Computed values

At the HSE06 hybrid DFT level, K7 Li1 O4 (space group P-43m) shows an atomic volume of 20.3 Å³ per atom.

At the r2SCAN meta-GGA level, In1 S1 Sc2 (space group R-3m) shows an atomic volume of 20.9 Å³ per atom.

According to GGA-PBEsol, As6 P6 Ru4 Y1 (space group R-3) has an atomic volume of 16.5 Å³ per atom.

At the r2SCAN+SOC level, Al3 Au3 S5 Se1 (space group Cm) shows an atomic volume of 19.9 Å³ per atom.

At the rev-vdW-DF2 level, Hf1 S4 Te2 Ti1 V1 (space group Cm) shows an atomic volume of 22.3 Å³ per atom.

According to MACE-MPA-0 (machine-learned potential), In3 Lu2 Ni3 Y1 (space group Amm2) has an atomic volume of 19.8 Å³ per atom.

At the GGA-PBEsol level, Cu1 In1 Te2 (space group Pmn2_1) shows an atomic volume of 29.7 Å³ per atom. In experiments on Cu1 In1 Te2 (I-42d), the volume is 29.33 Å³/atom (diffraction).

At the r2SCAN+D3(BJ) level, HfPtS3Se (space group Pm) shows an atomic volume of 21.3 Å³ per atom.

At the GGA-PBEsol level, Co6 Fe2 Pd1 (space group C2/m) shows an atomic volume of 11.1 Å³ per atom.

According to r2SCAN meta-GGA, Cu1 Ni3 Pd1 (space group Cmcm) has an atomic volume of 11.7 Å³ per atom.

At the GGA-PBEsol level, Ca2 Ga1 Ir2 (space group Immm) shows an atomic volume of 20.0 Å³ per atom.

At the GGA-PBEsol level, Heusler ThAu2In shows an atomic volume of 22.1 Å³ per atom. Measurements on it find a volume of 22.09 Å³/atom (diffraction).

According to PET-MAD-S 1.6 (machine-learned potential), Ta1 W1 (space group R3) has an atomic volume of 17.2 Å³ per atom.

At the PET-MAD-S 1.6 (machine-learned potential) level, Al1 In3 N6 Sc2 (space group P31m) shows an atomic volume of 14.2 Å³ per atom.

At the rev-vdW-DF2 level, BiSbSSeTe (space group C2/m) shows an atomic volume of 29.0 Å³ per atom.

At the r2SCAN meta-GGA level, Mg1 Pt1 Rh1 Sc1 (space group F-43m) shows an atomic volume of 16.0 Å³ per atom.

At the r2SCAN+D3(BJ) level, Mo6 Nb5 Si4 V1 (space group C2) shows an atomic volume of 15.0 Å³ per atom.

According to GGA-PBEsol, Cu2 Ga1 Zr1 (space group P6_3/mmc) has an atomic volume of 14.9 Å³ per atom.

According to GGA-PBEsol, Ag1 Al1 In1 Sc1 (space group Pmmm) has an atomic volume of 18.8 Å³ per atom.

According to r2SCAN meta-GGA, Be1 Na2 Se4 Si1 (space group I-4) has an atomic volume of 23.5 Å³ per atom.

According to MACE-MPA-0 (machine-learned potential), S3 Se2 Zn5 (space group Immm) has an atomic volume of 17.6 Å³ per atom.

According to r2SCAN meta-GGA, Pt1 Rh1 Sc1 Y1 (space group P4mm) has an atomic volume of 18.8 Å³ per atom.

According to GGA-PBEsol, BaCaSi (space group Pnma) has an atomic volume of 31.7 Å³ per atom.

According to HSE06 hybrid DFT, SrPdTe (space group Fdd2) has an atomic volume of 27.2 Å³ per atom.

At the r2SCAN meta-GGA level, Al1 Au1 Cu3 Ga3 Zr4 (space group R3m) shows an atomic volume of 18.5 Å³ per atom.

At the PET-MAD-S 1.6 (machine-learned potential) level, Rh12TiAl3 (space group Fmm2) shows an atomic volume of 13.8 Å³ per atom.

According to GGA-PBEsol, Al1 W2 (space group P-3m1) has an atomic volume of 15.3 Å³ per atom.

At the EAM (force field) level, Fe2 Ni1 Pt1 (space group I4/mmm) shows an atomic volume of 11.8 Å³ per atom.

At the GGA-PBEsol level, B1 C1 Ca2 Co2 (space group Imma) shows an atomic volume of 15.8 Å³ per atom.

At the r2SCAN meta-GGA level, As2 Cd1 (space group P4_12_12) shows an atomic volume of 27.4 Å³ per atom.

At the SevenNet-0 (machine-learned potential) level, InGa4N2As3 (space group R3m) shows an atomic volume of 19.9 Å³ per atom.

At the MS-B86bl level, As1 Cu1 Sr1 (space group P-6m2) shows an atomic volume of 22.9 Å³ per atom.